{"compound": "C₅PbSi₅Sn", "space_group": "P3m1, No. 156", "method": "DFT (LDA)", "calculated band gap [eV]": 0.00}
{"compound": "O₅Ta₂", "space_group": "Cmmm, No. 65", "system": "+1.6% strain applied along the [010] axis", "method": "DFT-PBEsol", "volume [Å³/atom]": 13.9, "expt.": "unstrained O5Ta2 (Pmmm): volume = 12.73 Å³/atom (diffraction)"}